β-LiAsSe₂(010) surface, 8.1 Å thin film by r²SCAN+D3(BJ) → E_vac − E_CBM 4.62 eV
Ba2CuO3 (space group Immm), (001) surface, 13.0 Å film by PBE+D3(BJ) (remark: doubtful) → density of states within about 0.2 eV of the Fermi energy 0.111 states/eV per atom
orthorhombic CdZnSSe(010) surface (space group Pmc2₁), 7.0 Å thin film by DFT (r2SCAN) → VBM depth below vacuum 5.98 eV
MgAl4 (space group P-1) by PET-OMAD-S (machine-learned potential) (remark: doubtful) → lowest optical-branch frequency at the BZ center (negative for an imaginary mode) 140.9 1/cm
Al₄TeSeS₂, neutral v_Se center in a sheet, 32-site supercell by DFT (r2SCAN) (remark: doubtful) → VBM depth below vacuum 5.50 eV
Al2Cu (space group P-3m1), (10-10) surface, 7.5 Å film by EAM (force field) → E_surf 1.24 J/m²
CdTe (space group R3m), Cl substituting for Te, under +1% of biaxial strain in the (111) plane, 6.25% Cl by DFT (PBEsol) → lattice constant a 4.621 Å, unit-cell edge length c 11.18 Å, mean dopant-site bond length (CN = 4) 2.853 Å, relative change in volume per atom -0.101 %
tetragonal CdP₂ (space group I4₁22) by HSE06@PBE → calculated band gap Eg 1.45 eV; vs measured: CdP2 (phase not stated): band gap = 2.02 eV
SrTe, (001) film, about 13 Å thick, with Ba for the outermost Sr by PW91 → VBM depth below vacuum 3.66 eV
orthorhombic In₂GaN₃ (space group Cmc2₁) by DFT (PBE) → enthalpy of formation -0.03 eV per atom
rhombohedral MnFeP₂Te₆ (space group R3), sheet, 2L by DFT (LDA) → net spin moment 0.26 Bohr magnetons per atom
tetragonal Sr₃HfTi₂O₉ (space group P4/mmm), Bi_Sr center (site 2 of 2), substituted fraction x = 1/6 by DFT (PBE) → lattice constant a 4.033 Å, unit-cell edge length c 11.95 Å, mean dopant-site bond length (CN = 12) 2.784 Å, relative change in volume per atom 0.180 %
monoclinic HfTiO₄ (space group P2₁) by MACE-MPA-0 (machine-learned potential) → enthalpy of formation -3.41 eV per atom; vs measured: HfTiO4 (orthorhombic alpha-PbO2 type, disordered, Pbcn): formation enthalpy = -2034 kJ/mol (powder, 298 K, oxide-melt solution calorimetry with tabulated oxide enthalpies)
tetragonal TaNbSe₈I (space group I422) by DFT (PBE) (remark: doubtful: it includes the strain energy of another functional's geometry) → enthalpy of formation -0.56 eV per atom
trigonal LiGaS₂(10-10) surface (space group P-3m1), 18.3 Å thin film by PET-OMAD-S (machine-learned potential) → E_surf 0.45 J/m²
rhombohedral LaY (space group R3m) by PET-OMAD-S (machine-learned potential) → cell volume per atom 32.6 Å³/atom
monoclinic Rb₂Mg₈YLuSb₈ (space group C2/m) by rSCAN (remark: doubtful: it includes the strain energy of another functional's geometry) → enthalpy of formation -0.69 eV per atom
orthorhombic ScS (space group Immm) by DFT (PBEsol) → density of states within about 0.4 eV of the Fermi energy 0.507 states/eV per atom, polarization-averaged intraband plasma energy 6.782 eV, orientation-averaged ρλ product 8.531 10⁻¹⁶ Ω m²
tetragonal Si₅GeN₈ (space group I-4) by WC (remark: doubtful: it includes the strain energy of another functional's geometry) → enthalpy of formation -0.91 eV per atom
RuNiGe2 (space group Pmc21) by DFT (PBEsol) → lattice constant a 3.128 Å, lattice parameter b 6.159 Å, unit-cell edge length c 5.723 Å, density 9.187 g/cm^3, average nearest-neighbor distance 2.383 Å, closest atom–atom distance 2.354 Å
rhombohedral CuAl₇ (space group R-3m), neutral v_Cu center, 32-site supercell by DFT (PBE) → mean radial displacement of the defect's first coordination shell (positive outward) -0.033 Å, largest host-atom relaxation distance 0.066 Å
Hf3ZrO8 (space group P-4m2), neutral Hf vacancy (site 2 of 2), 48-atom cell, from the pure elements by DFT (r2SCAN) (remark: doubtful: it includes the strain energy of another functional's geometry) → E_form 17.15 eV
1T-HfS2 (space group P-3m1), sheet, 2 layers by DFT (PBE) → calculated smallest valence-to-conduction band gap at the same k-point 2.021 eV
rhombohedral InGa₂Al₂As₅ (space group R3m), Si_Ga center (site 1 of 2), 16.7% Si doping by SCAN → calculated widest DOS gap near the Fermi level EF 0.212 eV, calculated energy separation between the highest filled and lowest empty states 0.000 eV
YSc2In2N5 (space group Immm), (010) surface, 7.0 Å film by DFT (PBE) → E_vac − E_CBM 3.15 eV
Si2CGe (space group Pmm2), neutral Ge interstitial, 32-atom cell by DFT (PBEsol) → largest host-atom relaxation distance 2.845 Å
W3SeS5, sheet by GFN1-xTB (tight binding) → highest zone-center phonon frequency of the computed cell 440.0 1/cm
Zn3Si2GeN6 (space group P31m), Al substituting for Si, 1 in 6 by DFT (r2SCAN) → lattice constant a 5.351 Å, unit-cell edge length c 5.251 Å, mean dopant-site bond length (CN = 4) 1.916 Å, relative change in volume per atom 0.309 %
L21 NbRu₂Al(110) surface, 4.3 Å thin film by MACE-MPA-0 (machine-learned potential) → E_surf 2.28 J/m²
γ-Ge3N4 (space group Fd-3m) by rev-vdW-DF2 → calculated band gap Eg 2.10 eV
monoclinic MgPbSSe (space group Cm) by DFT (PBE) → lattice constant a 6.990 Å, lattice parameter b 4.035 Å, unit-cell edge length c 7.156 Å, density 5.961 g/cm^3, average nearest-neighbor distance 2.796 Å, mean nearest-neighbour (NN) distance of lead for a coordination number of 6 3.033 Å
trigonal ScAlN₂ (space group P3m1) by optB88-vdW → cell volume per atom 12.6 Å³/atom